First-principles data

alpha-SrUO₄ was studied in r²SCAN, where its bulk modulus equals 147 GPa.

Within r²SCAN, K2CuVSe4 (Fddd) is found to have a bulk modulus of 21 GPa.

TaO2 (I41/a) was studied in r²SCAN, where its bulk modulus equals 254 GPa.

Within r²SCAN, Y₃Fe₅Al₁₉ (#63) is found to have a bulk modulus of 94 GPa.

Within r2SCAN+U, CaV₂O₆ (#12) is found to have a bulk modulus of 34 GPa. When CaV2O6 (C2/m) is measured, the bulk modulus is 49.1 GPa (powder, high-pressure synchrotron X-ray diffraction).

Within r²SCAN, Nb₅C₄ (#87) is found to have a bulk modulus of 253 GPa.

Within r²SCAN, Sr₂₄YIr₇O₄₈ (#2) is found to have a bulk modulus of 95 GPa.

Within r²SCAN, FeGaAl (#107) is found to have a bulk modulus of 123 GPa.

Within r²SCAN, Zr₂VAl₃ (#166) is found to have a bulk modulus of 119 GPa.

Within r2SCAN+rVV10, LiCd₂GaS₄ (#121) is found to have a bulk modulus of 54 GPa.

Within r²SCAN, monoclinic ZrO2 (P21/c) is found to have a bulk modulus of 189 GPa. When it is measured, the bulk modulus is 210 GPa (ZrO2 type, 7-coordinated).

Within r²SCAN, K₃PS₄ (#62) is found to have a bulk modulus of 19 GPa.

Within r2SCAN+rVV10, chalcopyrite CdSiSb₂ is found to have a bulk modulus of 54 GPa.

Lu₂ReIr₃ (#194) was studied in r²SCAN, where its bulk modulus equals 228 GPa.

Within r²SCAN, LaPd₃Pt₂ (#65) is found to have a bulk modulus of 162 GPa.

yuanjiangite (AuSn) was studied in r2SCAN+rVV10, where its bulk modulus equals 92 GPa.

Hf₃Ni₄As₄ (#71) was studied in r2SCAN+rVV10, where its bulk modulus equals 170 GPa.

Within PBEsol, TbTa₂Os₂ (#139) is found to have a bulk modulus of 190 GPa.

Within r²SCAN, Gd₂Hf₂O₇ (#227) is found to have a bulk modulus of 182 GPa.

Within r2SCAN+rVV10, KZn₄As₂P (#123) is found to have a bulk modulus of 43 GPa.

Within r2SCAN+U, ilmenite-type ZnMnO₃ is found to have a bulk modulus of 192 GPa.

VW₂₃Rh₄₈ (#6) was studied in r²SCAN, where its bulk modulus equals 309 GPa.

Within r2SCAN+U, FeZr₇Mo₈O₃₂ (#5) is found to have a bulk modulus of 243 GPa.

Within r2SCAN+rVV10, EuNi₄As₂ (#136) is found to have a bulk modulus of 146 GPa.